Computed values

CGaTa₂ MAX phase [P6₃/mmc], under biaxial strain of -1.2% in the (0001) plane | SevenNet-l3i5 (machine-learned potential) (remark: without LO-TO splitting) | top zone-centre optical mode 620 cm-1
Ni₂STe [P-4m2], lattice fixed to that of Cu₂STe | r2SCAN (remark: without LO-TO splitting) | top zone-centre optical mode 310 cm-1
zinc-blende GaN [F-43m], -1.2% biaxial strain in the (110) plane | PBEsol+D3(BJ) (remark: without LO-TO splitting) | top zone-centre optical mode 569 cm-1; vs measured: unstrained GaN (F-43m): highest zone-centre phonon = 552 cm⁻¹
Zr3GeO8 [I-42m] | PBEsol (remark: without LO-TO splitting) | top zone-centre optical mode 736 cm-1
Hg₃La₂Mg [P4/mmm] | HSE06 (remark: doubtful: it relaxed to a cell whose proportions differ from the given one's by over 8%; without LO-TO splitting) | top zone-centre optical mode 169 cm-1
MgN₄NiTh₂ [Pmm2], applied [001]–[100] shear of +1.5% | PBEsol (remark: without LO-TO splitting) | top zone-centre optical mode 611 cm-1
gamma-GeMg₂O₄, +3% axial strain in the [001] direction | r2SCAN (remark: without LO-TO splitting) | top zone-centre optical mode 759 cm-1; vs measured: unstrained GeMg2O4 (Fd-3m): highest zone-centre phonon = 777 cm⁻¹ (powder, Raman)
Cu₂SSe₃SiZn [Cm], under biaxial strain of +0.8% in the (001) plane | HSE06 (remark: without LO-TO splitting) | top zone-centre optical mode 468 cm-1